According to r2SCAN, Li4EuYbSn2 (P4/mmm) has a maximum atomic magnetic moment μ_max of 6.88 μB, a magnetization of 0.00 T, an absolute DOS spin polarization at E_F of 0.0 % and a ferromagnetic stabilization energy relative to the lowest competing magnetic order of 0.0 meV per magnetic atom. At the r2SCAN+U level, NiRbF4 (P4/mbm) shows a maximum atomic magnetic moment μ_max of 0.89 μB, a magnetization of 0.00 T and a ferromagnetic stabilization energy relative to the lowest competing magnetic order of -17 meV per magnetic atom. At the r2SCAN level, copper(II) metavanadate (CuV2O6) (Cmmm) (remark: the magnetic order is undecided) shows a maximum atomic magnetic moment μ_max of 0.67 μB, a magnetization of 0.06 T and a ferromagnetic stabilization energy relative to the lowest competing magnetic order of 0.0 meV per magnetic atom. As measured, CuV2O6 (triclinic, P-1) has an ordered moment of 0.72 μB (for Cu, 0 K, powder neutron diffraction with NMR extrapolation). At the r2SCAN level, Bi3MnSr4O (P4/nmm) shows a maximum atomic magnetic moment μ_max of 4.25 μB, a magnetization of 0.00 T, an absolute DOS spin polarization at E_F of 0.0 % and a ferromagnetic stabilization energy relative to the lowest competing magnetic order of -46 meV per magnetic atom. According to r2SCAN+rVV10, ReTcF8 (P4/mmm) has a maximum atomic magnetic moment μ_max of 1.58 μB, a magnetization of 0.00 T and a ferromagnetic stabilization energy relative to the lowest competing magnetic order of -135 meV per magnetic atom. At the r2SCAN level, Tc2LiRb2O8 (C2) shows a maximum atomic magnetic moment μ_max of 0.37 μB, a magnetization of 0.00 T and a ferromagnetic stabilization energy relative to the lowest competing magnetic order of -2 meV per magnetic atom. According to PBE, Fe2PO4F3 (P2_1) has a maximum atomic magnetic moment μ_max of 3.58 μB, a magnetization of 0.00 T and a ferromagnetic stabilization energy relative to the lowest competing magnetic order of -106 meV per magnetic atom. According to r2SCAN+U, MnSrO2 (P6_3mc) has a maximum atomic magnetic moment μ_max of 3.89 μB, a magnetization of 0.00 T and a ferromagnetic stabilization energy relative to the lowest competing magnetic order of -36.1 meV per magnetic atom. According to r2SCAN, FeCoKO4 (Cc) has a maximum atomic magnetic moment μ_max of 3.22 μB, a magnetization of 0.00 T and a ferromagnetic stabilization energy relative to the lowest competing magnetic order of -670 meV per magnetic atom. At the r2SCAN level, Lu2Co15Cu2 (C2/m) shows a maximum atomic magnetic moment μ_max of 1.93 μB, a magnetization of 1.24 T, an absolute DOS spin polarization at E_F of 60 % and a ferromagnetic stabilization energy relative to the lowest competing magnetic order of 87 meV per magnetic atom. According to r2SCAN, Al2Co3Si2 (Cmmm) has a maximum atomic magnetic moment μ_max of 0.31 μB, a magnetization of 0.07 T, an absolute DOS spin polarization at E_F of 15 % and a ferromagnetic stabilization energy relative to the lowest competing magnetic order of 6 meV per magnetic atom. According to r2SCAN, Tc3La4O12 (R-3) has a maximum atomic magnetic moment μ_max of 1.55 μB, a magnetization of 0.00 T and a ferromagnetic stabilization energy relative to the lowest competing magnetic order of -147 meV per magnetic atom. At the r2SCAN level, delafossite copper(I) ferrite shows a maximum atomic magnetic moment μ_max of 3.86 μB, a magnetization of 0.00 T and a ferromagnetic stabilization energy relative to the lowest competing magnetic order of -34 meV per magnetic atom. As measured, it has an ordered moment of 4.4 μB (delafosite, for Fe) and a saturation moment per atom of 1.25 μB (delafossite, rhombohedral, powder, in a saturating field, 8 K, pulsed-field magnetization). According to r2SCAN+U, Mn5O4F2 (P-4m2) has a maximum atomic magnetic moment μ_max of 4.05 μB, a magnetization of 0.00 T and a ferromagnetic stabilization energy relative to the lowest competing magnetic order of -144.2 meV per magnetic atom. According to r2SCAN+U, MnNiLi2O4 (Imma) has a maximum atomic magnetic moment μ_max of 2.63 μB, a magnetization of 0.17 T and a ferromagnetic stabilization energy relative to the lowest competing magnetic order of -31 meV per magnetic atom. According to r2SCAN, Ni2Li11N5 (Cm) has a maximum atomic magnetic moment μ_max of 1.13 μB, a magnetization of 0.00 T and a ferromagnetic stabilization energy relative to the lowest competing magnetic order of -4 meV per magnetic atom. According to PBE, Fe2YB2 (I4/mmm) has a maximum atomic magnetic moment μ_max of 0.71 μB, a magnetization of 0.00 T, an absolute DOS spin polarization at E_F of 0.0 % and a ferromagnetic stabilization energy relative to the lowest competing magnetic order of -6 meV per magnetic atom. At the r2SCAN level, Os2ReU2 (Cmcm) shows a maximum atomic magnetic moment μ_max of 0.79 μB, a magnetization of 0.00 T and an absolute DOS spin polarization at E_F of 0.0 %. At the r2SCAN level, TiYEuO5 (P2_1/m) (remark: the magnetic order is undecided) shows a maximum atomic magnetic moment μ_max of 5.95 μB, a magnetization of 0.64 T and a ferromagnetic stabilization energy relative to the lowest competing magnetic order of 0.0 meV per magnetic atom. At the r2SCAN level, Be11Co4Si3 (P3m1) shows a maximum atomic magnetic moment μ_max of 0.89 μB, a magnetization of 0.12 T, an absolute DOS spin polarization at E_F of 39 % and a ferromagnetic stabilization energy relative to the lowest competing magnetic order of 7 meV per magnetic atom. According to r2SCAN+U+rVV10, rubidium tetrachloroferrate(III) (RbFeCl4) (P2_1) (remark: the magnetic order is undecided) has a maximum atomic magnetic moment μ_max of 3.89 μB, a magnetization of 0.00 T and a ferromagnetic stabilization energy relative to the lowest competing magnetic order of 0.0 meV per magnetic atom. According to r2SCAN+U, MoAgRb2F6 (Fm-3m) (remark: the magnetic order is undecided) has a maximum atomic magnetic moment μ_max of 1.74 μB, a magnetization of 0.20 T and a ferromagnetic stabilization energy relative to the lowest competing magnetic order of 0.0 meV per magnetic atom. According to r2SCAN, cotunnite-type europium difluoride (remark: the magnetic order is undecided) has a maximum atomic magnetic moment μ_max of 6.75 μB, a magnetization of 1.85 T and a ferromagnetic stabilization energy relative to the lowest competing magnetic order of 0.0 meV per magnetic atom. At the r2SCAN level, W2Ta2GdC5 (R-3m) shows a maximum atomic magnetic moment μ_max of 6.89 μB, a magnetization of 0.00 T, an absolute DOS spin polarization at E_F of 0.0 % and a ferromagnetic stabilization energy relative to the lowest competing magnetic order of -5 meV per magnetic atom.